Computed values

Crystal	Space group	Case	Theory	Remark	Result	measured
MoSi2-type Ti2Zn	I4/mmm	-	HSE06	-	min. optical phonon freq. at Γ (imag. as negative) 195.4 cm⁻¹	-
CsCaP	P4/nmm, tetragonal	at 8 GPa	MS-PBEl	-	calculated band gap 1.84 eV	-
Hf2V3Cu	R-3m	-	PBEsol	-	calculated band gap 0.00 eV	-
SrYAgSeTe2	Cmcm, orthorhombic	-	r2SCAN	-	electron effective mass m* 0.54 m0	-
NiRhAl2	P3m1, trigonal	-	r2SCAN	-	ρ 6.614 g/cc; mean NN distance 2.445 Å; unit-cell edge length a 2.779 Å; unit-cell parameter c 8.091 Å; average distance from the Rh site to its 12 nearest neighbors 2.671 Å	-
ScLiSe2	R3m	-	PBEsol	-	formation energy -1.56 eV atom⁻¹	-
CaCu2O3	Pmmn	-	PBEsol+DMFT	-	largest lasting magnetic moment of any d shell in the paramagnetic regime 0.820 μ_B; largest instantaneous d-shell magnetic moment 0.929 μ_B	-
MgCd3Se2Te2	Amm2, orthorhombic	-	PBEsol	-	harmonic mean of the directional hole effective masses 0.196 m0; modulus of rigidity (Hill average) 14.06 GPa; VRH Young's modulus 38.18 GPa; Poisson's ratio νH in the Hill approximation 0.357; speed of sound (longitudinal, polycrystalline) 3.479 km s⁻¹	-
ScRhPtIn	I-4m2	-	PBEsol	without LO-TO splitting	highest-frequency Γ mode without LO–TO splitting 257 cm⁻¹	-
scheelite-type barium molybdate	-	under biaxial strain of -1.5% in the (001) plane	r2SCAN	-	unit-cell edge length a 5.532 Å; unit-cell parameter c 12.96 Å; ρ 4.979 g/cc; mean NN distance 1.933 Å; minimum first-shell distance around Mo 1.770 Å; longest Mo–neighbour distance in the first coordination sphere 1.770 Å	unstrained BaMoO4 (scheelite, I41/a): density = 4.975 g/cm³; unstrained BaMoO4 (scheelite, tetragonal, I41/a): a = 5.584, c = 12.822 Å (300 K, powder XRD)
SrMgPt2Sn	I-4m2, tetragonal	-	r2SCAN	-	product of resistivity and electron mean free path along the c direction 18.98 10⁻¹⁶ Ω m²	-
Cd2BeSeTe2	Imm2, orthorhombic	-	PBEsol	-	polycrystalline transverse sound velocity 1.830 km s⁻¹; elastic Debye temperature θD 201.8 K	-
HgPtCl6	C2/m, monoclinic	-	MACE-MPA-0+D3(BJ) (machine-learned potential)	-	bulk elastic modulus 18 GPa	-
TiSi2C3	P3m1	at 5 GPa	M06-2X	-	calculated direct band gap 4.164 eV	-
ZrSn2S5Se	P3m1, trigonal	-	r2SCAN+rVV10	-	calculated direct band gap 1.488 eV	-
MgCd2Sc6Zn3	Cmmm, orthorhombic	-	PBEsol	-	speed of sound (longitudinal, polycrystalline) 4.992 km s⁻¹; polycrystalline transverse sound velocity 2.772 km s⁻¹; elastic Debye temperature θD 340.2 K	-
HfNbInC	P-3m1, trigonal	-	rVV10	-	calculated band gap 0.00 eV	-
Y2RuNi3	R-3m	-	PBEsol	without LO-TO splitting	highest-frequency Γ mode without LO–TO splitting 268 cm⁻¹	-
ZrMoGe4	Cmmm, orthorhombic	-	OFR2	-	formation energy -0.21 eV atom⁻¹	-
TaWMo2P4	Pmm2, orthorhombic	-	AM05	doubtful: it includes the strain energy of another functional's geometry	formation energy -0.74 eV atom⁻¹	-
CdAlF6	R-3, rhombohedral	-	PET-MAD-S 1.6 (machine-learned potential)	-	cell volume per atom 12.7 A^3/atom	-
lead(II) bromide	P3m1, trigonal	-	r2SCAN+rVV10	doubtful	unit-cell parameter c 18.77 Å	-
Au5Ag	P-62m, hexagonal	-	PBEsol	-	product of resistivity and electron mean free path along the c direction 9.035 10⁻¹⁶ Ω m²	-
RbMgInCl6	P312, trigonal	-	PBEsol	without LO-TO splitting	highest-frequency Γ mode without LO–TO splitting 301 cm⁻¹	-